Crystal; Symmetry; System; Theory; Remark; Volume per atom [A^3/atom]; expt.
NbFeNiSi2; I-4m2; -; optPBE-vdW; -; 13.2; -
TiO2; Pna21, #33; -; GFN1-xTB (tight binding); -; 21.2; TiO2 (P42/mnm): volume 10.39 Å³/atom (diffraction)
ZnWO4; P2/c, #13; -1.2% strain applied along the [001] axis; r²SCAN; -; 10.9; unstrained ZnWO4 (P2/c): volume 11.07 Å³/atom (293 K, diffraction)
Mg2InBi; P4/mmm, #123; -; r²SCAN; -; 24.9; -
YCo2Ge2; I4/mmm; -3% biaxial strain in the (001) plane; HSE; -; 14.9; -
Ge2SnN4; R3m; -; PET-MAD-S 1.6 (machine-learned potential); -; 11.0; -
RbAsSe3; Immm, #71; -; MS2; -; 33.0; -
Rh2CdCu3; Cmmm, #65; -; LDA; -; 12.9; -
CoBiS; Pmn21, #31; -; r²SCAN-L; -; 18.5; -
Mg2Cd2STe3; Cm, #8; pressure: 1.5 GPa; HSE; -; 30.5; -
RhPt5; Cmmm; +3% biaxial strain in the (010) plane; r²SCAN; -; 15.3; -
PtSiS; Pca21, #29; -; SevenNet-0+D3(BJ) (machine-learned potential); -; 16.0; -
SrO; P63/mmc; -; PET-OMAD-S (machine-learned potential); -; 16.5; SrO (Fm-3m): volume 17.01 Å³/atom (diffraction)
SrIr2Si2; I4/mmm, #139; -; r²SCAN; -; 17.9; -
Pb2TeCl2; P-3m1, #164; -; GGA-PBEsol; -; 30.4; -
ZrTi2AgN; P4/mmm, #123; +1% strain applied along the [110] axis; r²SCAN; -; 15.4; -
KSe8; I-4m2, #119; -; rev-vdW-DF2; doubtful: it relaxed to a cell whose proportions differ from the given one's by over 8%; 33.4; -
Al4AsSb3; I-42m, #121; -; vdW-DF2; -; 30.2; -
Cd2InN; R-3m, #166; -; GGA-PBEsol; -; 18.2; -
Ba2NCl; R-3m, #166; -; LDA; -; 26.0; -
HfNb2TaC4; Pmmm, #47; -; r²SCAN+D3(BJ)-ATM; -; 11.4; -
Cd2Hg2ZnSe5; R3m, #160; (10-10) in-plane biaxial strain of +2.4%; BEEF-vdW; -; 30.4; -
La3ZnN; P4/mmm; -; MACE-MPA-0 (machine-learned potential); -; 24.9; -
LaMo2Si2C; P4/mmm, #123; +2.4% strain applied along the [110] axis; r²SCAN+SOC; -; 16.6; -
Ca2RuZn3; R-3m, #166; -; HSE; -; 19.1; -
Lu3TaN4; Cmmm, #65; -; OFR2; -; 12.2; -
RuCuAl; P-3m1, #164; -; r²SCAN; -; 12.8; -
TiZrGe2Si2; F222, #22; -; r²SCAN+SOC; -; 16.2; -
Mg2ScAg; P4mm, #99; -; r²SCAN+SOC; -; 20.8; -
SnO2; P42/nmc; -; r²SCAN+rVV10; -; 11.3; SnO2 (P42/mnm): volume 11.92 Å³/atom (diffraction)
CoPt4Cd; P4/mmm, #123; -; r²SCAN; -; 15.1; -
InAlPSb; Pm, #6; -; PET-OMat-S (machine-learned potential); -; 28.0; -